First-principles data

zinc metagermanate ilmenite was studied in DFT-PBEsol (remark: doubtful: two programs disagree under PBEsol), where its optical anisotropy Δn (ne − no) equals -0.047.
cadmium beryllium zinc selenide (CdBe2Zn2Se5) [R3m] was studied in DFT-PBEsol, where its hole effective mass (harmonic mean over directions) equals 0.422 m_0.
Na3Ba3AsSb2 [P-62m] was studied in DFT-PBEsol, where its volume per atom equals 32.8 Å^3/atom.
BeCdO2 [I-42d] was studied in hybrid DFT (HSE06), where its computed energy band gap equals 2.91 eV.
Within PET-OMat-S (machine-learned potential), potassium copper arsenide (KCu2As2) [I4/mmm] (remark: without LO-TO splitting) is found to have an ω_max(Γ) of 186 1/cm.
Within DFT-PBEsol, Ti2PtPdGa2 intermetallic [P-6m2] is found to have a density of states within about 0.2 eV of the Fermi energy of 0.619 states/eV per atom.
BaSrMgMoO6 [F-43m] was studied in DD-r2SCANH, where its computed lowest direct band-gap energy E_dir equals 4.282 eV.
Within rVV10, lithium molybdenum bromide (Li2MoBr6) [R-3] is found to have a ΔHf of -1.27 eV atom⁻¹.
Within DFT (LDA), GaSbOS2 [P4/nmm] (remark: doubtful: it includes the strain energy of another functional's geometry) is found to have a ΔHf of -0.68 eV atom⁻¹.
hafnium tin niobium oxide (Hf2SnNbO8) [Cmm2] was studied in hybrid DFT (HSE06), where its volume per atom equals 12.3 Å^3/atom.
KSnGaF6 [P312] was studied in hybrid DFT (HSE06), where its computed energy band gap equals 4.91 eV.
fcc aluminum (uniaxial strain ε = -3.6% along [111]) was studied in LAK (remark: doubtful: the k-mesh, or the interpolation on it, may be too coarse), where its volume per atom equals 15.5 Å^3/atom. Measurements on unstrained Al (Fm-3m) find a volume of 16.41 Å³/atom (diffraction).
cesium tantalum bismuth oxide (Cs2TaBiO6) [Fm-3m] was studied in MACE-MPA-0 (machine-learned potential), where its volume per atom equals 16.1 Å^3/atom.
Within DFT-PBEsol, hafnium zinc nitride (Hf2ZnN) [R-3m] (+2.4% equibiaxial strain in (0001), other strain components zero) is found to have a lowest q = 0 optical phonon frequency ν_opt (minus sign if imaginary) of 111.4 1/cm.
IF3 [Cmc21] (at 1 GPa) was studied in r2SCAN+D3(BJ) (remark: without LO-TO splitting), where its ω_max(Γ) equals 609 1/cm.
Within DFT-PBEsol, SrCaAuBi intermetallic [F-43m] is found to have a Poisson's ratio (Hill) of 0.288, a polycrystalline P-wave velocity of 3.056 km/s, a polycrystalline shear wave velocity of 1.667 km/s and a Debye temperature from elastic wave velocities of 181.6 K.
Ba2MgInZn2Ga4 [C222] was studied in MACE-MPA-0 (machine-learned potential), where its ΔHf equals -0.36 eV atom⁻¹.
Y5Ge2O12 [C2/m] was studied in hybrid DFT (HSE06), where its density of states within about 0.4 eV of the Fermi energy equals 0.473 states/eV per atom.
Within DFT (LDA), KInC2O6 [R-3] is found to have a volume per atom of 12.5 Å^3/atom.
TeS2 [C2] (+1.2% biaxial strain in the (100) plane) was studied in OFR2, where its computed energy band gap equals 1.18 eV.
barium lanthanum niobium oxide (Ba2LaNbO6) [C2/m] (uniaxial strain ε = +2% along [100]) was studied in hybrid DFT (HSE06), where its computed lowest direct band-gap energy E_dir equals 4.670 eV, its E(ε) − E(0) equals 3.072 meV atom⁻¹ and its uniaxial stress (+ tensile, − compressive) equals 3.025 GPa.
VSi4C5 [P3m1] was studied in DFT (r2SCAN), where its computed energy band gap equals 0.00 eV.
Within optB86b-vdW, rhombohedral potassium niobate [R3m] ([11-20]–[1-100] shear strain: +3%) is found to have an E(ε) − E(0) of 2.625 meV atom⁻¹ and a shearing stress (τ) of 2.072 GPa.
NaSrCaInBr6 [R3] (in the unit cell of NaCaCdInBr6) was studied in DFT-PBEsol, where its computed energy band gap equals 2.94 eV.